1. wurtz-stannite Cu₂CdSiS₄: r2SCANh cell volume per atom 19 Å3/atom; vs measured: volume 19.24 Å³/atom (diffraction)